Simulation summary

With r2SCAN0, we obtain for NaLiZn2I6 (Cm) a theoretical lowest direct bandgap of 4.553 eV. Calculations on rutile O2Sn with BEEF-vdW yield a theoretical lowest direct bandgap of 0.637 eV. Experimentally, it has a band gap of 3.5 eV (n-type electrode). With HSE06, we obtain for Ga3NP2 (I-4m2, tetragonal) (-2% strain applied along the [001] axis) a theoretical lowest direct bandgap of 1.239 eV. With HSE06, we obtain for wolframite-type O4ScTa a theoretical lowest direct bandgap of 5.834 eV. With HSE06, we obtain for Al2GaN3 (I-4m2, tetragonal) (+1.6% strain applied along the [100] axis) a theoretical lowest direct bandgap of 4.482 eV. In experiments on Al2GaN3 (alloy, P63mc), the band gap is 4.87 eV (film, optical transmittance and reflectance). Calculations on BrCl5Cs2Po (I4mm, tetragonal) (+3% (100) biaxial strain) with DD-r2SCANH yield a theoretical lowest direct bandgap of 5.534 eV. Calculations on Cl6GaMgTl (P312, trigonal) with LDA yield a theoretical lowest direct bandgap of 2.843 eV. With DD-RSH-CAM, we obtain for CdI2-type HfS2 (+2.4% [1-100]/[11-20] shear strain) a theoretical lowest direct bandgap of 2.745 eV. With HSE06, we obtain for Br6HfTl2 (C2/m, monoclinic) a theoretical lowest direct bandgap of 4.104 eV. With GW (G0W0@r2SCAN), we obtain for MgGeF6 (Fm-3m) (on the lattice of MgTiF6) a theoretical lowest direct bandgap of 10.70 eV. With r2SCANh, we obtain for ordered Sn0.25Si0.75 (P3m1, trigonal) a theoretical lowest direct bandgap of 0.814 eV. With HSE06, we obtain for LuAlB2O6 (R-3) a theoretical lowest direct bandgap of 7.888 eV. With LDA, we obtain for Cu2O2ScSe2Y (P4mm, tetragonal) a theoretical lowest direct bandgap of 1.074 eV. Calculations on InO8Sc3Zn2 (R-3m, rhombohedral) with LDA yield a theoretical lowest direct bandgap of 2.921 eV. Calculations on CaBi2SnO6 (R3) (at 6 GPa) with TASK yield a theoretical lowest direct bandgap of 4.346 eV. With HSE06, we obtain for CdMgSe3Zn (Imm2, orthorhombic) a theoretical lowest direct bandgap of 2.328 eV.